When unstrained BN (hexagonal, AA' stacking, P63/mmc) is measured, the highest zone-centre phonon is 1366 cm⁻¹ (Raman spectroscopy). Calculations on w-boron nitride (biaxial ε∥ = +2%, (0001) plane) with PBE (remark: without LO-TO splitting) yield a highest optical phonon frequency at Γ of 1090 cm-1.
Calculations on AuAlTeSe (No. 25) with PBE+D3(BJ) (remark: without LO-TO splitting) yield a highest optical phonon frequency at Γ of 283 cm-1.
With PBE, we obtain for ordered Ge0.75Sn0.25 (No. 164) (biaxial ε∥ = -1.6%, (0001) plane) (remark: without LO-TO splitting) a highest optical phonon frequency at Γ of 266 cm-1.
Calculations on VWO5 (Pmma) with PET-OMat-S (machine-learned potential) (remark: without LO-TO splitting) yield a highest optical phonon frequency at Γ of 806 cm-1.
Calculations on SrFCl (No. 194) with revPBE (remark: without LO-TO splitting) yield a highest optical phonon frequency at Γ of 283 cm-1.
Calculations on ScLuTi2O6 (P-3m1) with MACE-MPA-0 (machine-learned potential) (remark: without LO-TO splitting) yield a highest optical phonon frequency at Γ of 576 cm-1.
With r²SCAN, we obtain for TiZrCN (No. 123) (uniaxial strain ε = +1.5% along [100]) (remark: without LO-TO splitting) a highest optical phonon frequency at Γ of 588 cm-1.
In experiments on unstrained SrC2 (I4/mmm), the highest zone-centre phonon is 1852 cm⁻¹ (Raman). Calculations on strontium carbide-I (uniaxial strain ε = +1.5% along [110]) with r²SCAN (remark: without LO-TO splitting) yield a highest optical phonon frequency at Γ of 1907 cm-1.
In the lab, unstrained SiC (3C (zinc blende), F-43m) shows a highest zone-centre phonon of 797.5 cm⁻¹ (292 K, FTIR reflectance). With EDIP (force field), we obtain for 3C-silicon carbide (No. 216) (biaxial ε∥ = -1%, (001) plane) (remark: without LO-TO splitting) a highest optical phonon frequency at Γ of 1107 cm-1.
Calculations on ilmenite-type calcium stannate with PBEsol (remark: without LO-TO splitting) yield a highest optical phonon frequency at Γ of 601 cm-1.
Calculations on ordered Sn0.125Si0.875C (No. 156) with PET-OMAD-S (machine-learned potential) (remark: without LO-TO splitting) yield a highest optical phonon frequency at Γ of 894 cm-1.
With PBEsol, we obtain for MgAl (No. 166) (remark: without LO-TO splitting) a highest optical phonon frequency at Γ of 306 cm-1.
Calculations on FeNiO2 (P3m1) with SevenNet-0 (machine-learned potential) (remark: without LO-TO splitting) yield a highest optical phonon frequency at Γ of 503 cm-1.
With Tersoff (force field), we obtain for Ge5Si (No. 44) (biaxial ε∥ = +1%, (001) plane) (remark: without LO-TO splitting) a highest optical phonon frequency at Γ of 422 cm-1.
With MACE-MPA-0 (machine-learned potential), we obtain for InBP2 (R3m) (on the lattice of GaBP2) (remark: without LO-TO splitting) a highest optical phonon frequency at Γ of 716 cm-1.
Experimentally, unstrained GaS (β, P63/mmc) has a highest zone-centre phonon of 360.7 cm⁻¹ (293 K, A1g, Raman-active modes, Raman scattering). Calculations on beta-gallium(II) sulfide (biaxial ε∥ = -2.25%, (0001) plane) with MACE-MPA-0+D3(BJ) (machine-learned potential) (remark: without LO-TO splitting) yield a highest optical phonon frequency at Γ of 373 cm-1.
Calculations on Mg2PI (R3m) with vdW-DF-cx (remark: without LO-TO splitting) yield a highest optical phonon frequency at Γ of 396 cm-1.
Calculations on ordered Cd0.5Zn0.5Te (No. 156) (biaxial ε∥ = +0.75%, (0001) plane) with PBEsol+D3 (remark: without LO-TO splitting) yield a highest optical phonon frequency at Γ of 192 cm-1.
Calculations on Ta3Cr3Ga2 (Pmm2) with PET-OMat-S (machine-learned potential) (remark: without LO-TO splitting) yield a highest optical phonon frequency at Γ of 263 cm-1.
Calculations on barium germanate (No. 155) with PBE (remark: without LO-TO splitting) yield a highest optical phonon frequency at Γ of 734 cm-1.
Calculations on HgMg3S2Te2 (No. 156) with PET-OMat-S (machine-learned potential) (remark: without LO-TO splitting) yield a highest optical phonon frequency at Γ of 345 cm-1.
Calculations on a nanosheet of ScSbSeTe2 (-2.4% in-plane biaxial strain) with PET-OMAD-S (machine-learned potential) (remark: without LO-TO splitting) yield a highest optical phonon frequency at Γ of 248 cm-1.
With MACE-MPA-0 (machine-learned potential), we obtain for LaYAl2O6 (No. 121) (remark: without LO-TO splitting) a highest optical phonon frequency at Γ of 738 cm-1.
Calculations on CuPt-ordered GaAlAs2 (R3m) (+1.5% uniaxial strain along [0001]) with PBE (remark: without LO-TO splitting) yield a highest optical phonon frequency at Γ of 342 cm-1.
With MACE-MPA-0 (machine-learned potential), we obtain for YAl2BO6 (No. 155) (remark: without LO-TO splitting) a highest optical phonon frequency at Γ of 892 cm-1.
Calculations on a nanosheet of ordered Mo0.5W0.5Te2 (+0.75% in-plane biaxial strain) with Stillinger-Weber (force field) (remark: without LO-TO splitting) yield a highest optical phonon frequency at Γ of 315 cm-1.
With PBE+D3(BJ), we obtain for WMoS2Se2 (P-6m2) (+0.5% biaxial strain in the (0001) plane) (remark: without LO-TO splitting) a highest optical phonon frequency at Γ of 421 cm-1.
With r²SCAN, we obtain for ZrCo2 (No. 227) (remark: without LO-TO splitting) a highest optical phonon frequency at Γ of 305 cm-1.
With SevenNet-0 (machine-learned potential), we obtain for Au2PbPSb (No. 38) (remark: without LO-TO splitting) a highest optical phonon frequency at Γ of 350 cm-1.
With PBEsol, we obtain for ordered Ge0.5Si0.5O2 (No. 65) (uniaxial strain ε = +2.4% along [001]) (remark: without LO-TO splitting) a highest optical phonon frequency at Γ of 866 cm-1.
Experiment gives AlN (F-43m) a highest zone-centre phonon of 646 cm⁻¹ (film, infrared spectroscopic ellipsometry). Calculations on zinc-blende aluminum nitride (+1.6% biaxial (110) strain at constant perpendicular cell length) with PBE (remark: without LO-TO splitting) yield a highest optical phonon frequency at Γ of 614 cm-1.
With SevenNet-0 (machine-learned potential), we obtain for Zn2Hg2SeTe3 (Pm) (remark: without LO-TO splitting) a highest optical phonon frequency at Γ of 162 cm-1.